Co3CaSiGe3O12 [R-3] / DFT (PBEsol) / net magnetic moment: 0.5 μB/atom
intermetallic Co4PtNi [Pmm2] / r2SCAN meta-GGA / density of states within about 0.2 eV of the Fermi level: 0.870 states/eV per atom / spin polarisation near the Fermi level: -66.60 % / largest spin moment on one atom: 2.046 μB
Al3ScP4S12Se4 [P1] / HSE06 hybrid DFT / calculated smallest direct gap: 2.819 eV / hole mass (harmonic mean over directions): 1.774 m_e / median energy of the optical transitions: 7.011 eV
ZnSr2PAs [Cmc21] / mBEEF / volume: 27 Å³/atom
copper tin antimonide CuSnSb2 [I-42d], P = 4.5 GPa / HSE06 hybrid DFT / density of states within about 0.2 eV of the Fermi level: 0.426 states/eV per atom
iron monoboride [Pnma], spins antiparallel between neighbouring (010) planes / DFT (PBEsol) / density of states within about 0.2 eV of the Fermi level: 0.907 states/eV per atom / largest spin moment on one atom: 0.971 μB / energy relative to the ferromagnetic start: 59.11 meV per Fe atom; vs experimental value: FeB (Pnma): ordered moment = 1.1 μB (for Fe, 4 K, magnetisation)
intermetallic Cr2Mn [C2/m], biaxially strained by +3% in the (010) plane, cell otherwise fixed / r2SCAN meta-GGA / mean distance to the nearest neighbour: 2.455 Å / shortest distance from Cr to its first shell of neighbours: 2.452 Å / longest distance from Cr to its first shell of neighbours: 2.485 Å
calcium bismuth iodide Ca2BiI [P3m1] / DFT (PBEsol) (remark: doubtful) / mean electron effective mass: 0.20 m_e
intermetallic MoCu2 [I4/mmm] / PBEsol+DMFT / largest lasting moment of a d shell in the paramagnet: 0.136 μB / largest instantaneous moment of a d shell: 1.770 μB / mass enhancement of the quasiparticles: 1.094
Rh4Ni [R-3m] / HSEsol / calculated band gap: 0.0 eV
intermetallic PuTl3 [Pm-3m] / TM / volume: 26 Å³/atom
tungsten hafnium oxide WHf2O6 [C2] / DFT (PBEsol) / mean distance from the Hf site to its 4 nearest neighbours: 1.942 Å
intermetallic Mg2La3Sn [Cmmm] / BEEF-vdW / formation energy: -0.3 eV/atom
SnBrCl [Cmmm] / DFT (PBEsol) / volume: 33 Å³/atom
Li2SrSiTe4 [I222] / HSE06 hybrid DFT / formation energy: -1.0 eV/atom
ordered In0.2Al0.8As0.8Sb0.2 [I-4m2], biaxially strained by +2.4% in the (001) plane, cell otherwise fixed / LAK / mean electron effective mass: 0.14 m_e